compound	symmetry	case	method	result	experiment
Sc3Mo2Tl2B8	P-6m2	-	r2SCAN	net moment 0.0 μB per atom	-
Li4CdSi2Te3Se4	C2	-	HSE06	calculated least direct gap 3.04 eV; calculated band gap with spin-orbit coupling 2.88 eV	-
Mg45Cd3N32	R3	(0001) surface	r2SCAN	surface energy 1.2 J/m²	-
PaRu2Ge2 (103)	I4/mmm	-	RPBE	adsorption energy of N by RPBE -0.62 eV	-
K2PtTe3	C2/m	-	r²SCAN+rVV10	volume 32 Å³ per atom	-
delafossite CuGaO2	R-3m	-	HSE06	calculated band gap 2.4 eV	band gap 2.55 eV (powder, optical absorption)
Y2W5O2	I4/mmm	-	r²SCAN+rVV10	net moment 0.0 μB per atom	-
Bi15MoSb16Te48	Cm	-	r²SCAN+rVV10	density 6.95 g/cm³; energy above competing phases 11 meV/atom; cohesive energy 2.81 eV/atom	-